First-principles data

ThRhAs (F-43m)
functional: r2SCAN+rVV10
bulk modulus: 133 GPa

trigonal Bi2LiMg2Na (P-3m1)
functional: HSE06
calculated band-gap energy: 0.72 eV

tetragonal AsLaPt3 (P4/nmm)
functional: r2SCAN
volume per atom: 19.3 Å³/atom

orthorhombic Li2O6TeTi (Pnn2)
functional: r2SCAN
shear modulus: 62 GPa
Young modulus: 156 GPa

rhombohedral Ge2O3 (R-3)
functional: r2SCAN
volume per atom: 13.9 Å³/atom

RbK2BO3 (Pmmn)
functional: r2SCAN
D_calc: 1.94 g/cc
atomization energy per atom: 4.29 eV atom⁻¹

D019 ZrNi3 (P63/mmc), no spin
functional: r2SCAN
volume per atom: 12.8 Å³/atom
experiment: ZrNi3 (P63/mmc): volume 13.27 Å³/atom (diffraction)

cotunnite (PbCl2) (Pnma)
functional: r2SCAN+rVV10
formation energy from the elements: -1.46 eV atom⁻¹
experiment: formation enthalpy -85.2 kcal/mol

orthorhombic CoGe4Mn4Rh (Pmm2)
functional: r2SCAN
highest magnetic moment on any atom: 3.67 μ_B
saturation magnetisation μ_0M_s: 0.00 T
absolute spin polarisation at the Fermi level: 0.0 %
E(lowest non-FM order) − E(FM): -23 meV per magnetic atom

monoclinic C4CuRb3 (C2/m)
functional: HSE06
volume per atom: 29.4 Å³/atom

monoclinic GaNbO4 (P2/c)
functional: r2SCAN
shear modulus: 82.2 GPa
Young modulus: 219 GPa

monoclinic InIrO6Sr2 (C2/m)
functional: r2SCAN
formation energy from the elements: -2.07 eV atom⁻¹

cubic AsF6Rb (Fm-3m)
functional: PBE0
formation energy from the elements: -2.56 eV atom⁻¹

Ba3BiAs (R-3)
functional: r2SCAN
volume per atom: 48.9 Å³/atom

KAg(OH)2 (C2/m)
functional: HSE06
magnetic moment per atom: 0.00 μB/atom

tetragonal BeRh2SiSr (I4mm)
functional: r2SCAN
volume per atom: 17.9 Å³/atom

orthorhombic AlCs4CuTe4 (I222)
functional: r2SCAN
D_calc: 4.38 g/cc
signed distance to the hull of all other phases (positive above): 24 meV per atom
atomization energy per atom: 2.96 eV atom⁻¹

trigonal CaCu2S2 (P-3m1)
functional: r2SCANh
volume per atom: 17.2 Å³/atom

monoclinic Lu2O5Zr (C2/m)
functional: r2SCAN
D_calc: 8.33 g/cc
signed distance to the hull of all other phases (positive above): 155 meV per atom
atomization energy per atom: 7.24 eV atom⁻¹

beta-OsP4 (P-1)
functional: r2SCAN+rVV10
calculated band-gap energy: 1.47 eV
experiment: band gap 0.6 eV (h, triclinic, powder, 450 to 500 K, thermal gap, twice the resistivity activation energy, resistivity vs temperature)

Cr3F7 (C2/m)
functional: r2SCAN+U
volume per atom: 13.1 Å³/atom

monoclinic La2Pt2Sb (C2/c)
functional: r2SCAN
magnetic moment per atom: 0.00 μB/atom

Li2ZnGe (P63/mmc)
functional: r2SCAN
D_calc: 3.90 g/cc
signed distance to the hull of all other phases (positive above): -40 meV per atom
atomization energy per atom: 2.51 eV atom⁻¹
DOS at the Fermi level: 0.08 per eV per atom
experiment: Li2ZnGe (low-temperature β, Li2ZnSi type, P-3m1): density 3.77 g/cm³ (X-ray density, X-ray diffraction)

trigonal As2Ba2Ca (P3m1)
functional: r2SCAN+rVV10
magnetic moment per atom: 0.00 μB/atom

monoclinic LuO4Ru (P21/c)
functional: r2SCAN
volume per atom: 11.8 Å³/atom

orthorhombic Cl2Mn2O (F222)
functional: r2SCAN
highest magnetic moment on any atom: 3.90 μ_B
saturation magnetisation μ_0M_s: 0.00 T
E(lowest non-FM order) − E(FM): -192 meV per magnetic atom

cubic Al3Co4Mn (Im-3m)
functional: PBE
magnetic moment per atom: 0.50 μB/atom

orthorhombic K2O5PdTe (Imma)
functional: r2SCAN
volume per atom: 14.5 Å³/atom

monoclinic GeO5OsSr (C2/c)
functional: r2SCAN
D_calc: 6.88 g/cc
atomization energy per atom: 5.44 eV atom⁻¹

hexagonal CuMnSn (P63mc)
functional: r2SCAN
D_calc: 7.41 g/cc
atomization energy per atom: 3.45 eV atom⁻¹
DOS at the Fermi level: 0.242 per eV per atom

rhombohedral COS (R3m)
functional: HSE06
calculated smallest direct band-gap energy Eg,dir: 6.16 eV

U3Ir4Ge4 (Immm), temperature: 1200
functional: PET-OMat, by heating in classical dynamics
first structural phase transition temperature (change in average-structure symmetry, MD with a universal MLIP): 712 K